Simulation summary

- tetragonal zircon BiVO4 in I4_1/amd: revTPSS unit-cell parameter a 7.348 angstrom, lattice constant c 6.435 angstrom [experimental value: a = 7.3, c = 6.457 Å (zircon)]
- spinel ZnFe2O4, on the r2SCAN+U structure: LC-ωPBE calculated band gap Eg 8.11 eV [experimental value: band gap 1.9 eV (spinel)]
- BaLa2In2S7 in Pbam: vdW-DF-cx calculated band gap Eg 1.17 eV
- L12 FePt3 in Pm-3m: HSEsol Fe spin moment 3.83 μ_B, Pt spin moment 0.57 μ_B [experimental value: ordered moment 3.3 μB (for Fe, neutron diffraction)]